DFT results

When epsilon-InSe is calculated with LDA (remark: doubtful: it includes the strain energy of another functional's geometry), the heat of formation is -0.5 eV/atom. In the lab, InSe (R3m) shows a formation enthalpy of -118 kJ/mol (powder, 298 K, standard enthalpy from Barin's thermochemical tables).

We ran r2SCAN on Al1 In1 N5 Sc2 Y1 in Imm2, orthorhombic and found that its heat of formation is -1.4 eV/atom.

We ran PBE on Nb1 Pt2 in Immm, orthorhombic and found that its heat of formation is -0.7 eV/atom.

When Cu1 O1 in P63mc, hexagonal is calculated with LDA (remark: doubtful), the heat of formation is -0.6 eV/atom. Experiment gives Cu1 O1 (tenorite, C2/c) a formation enthalpy of -37.6 kcal/mol, or -0.815 eV/atom (298 K).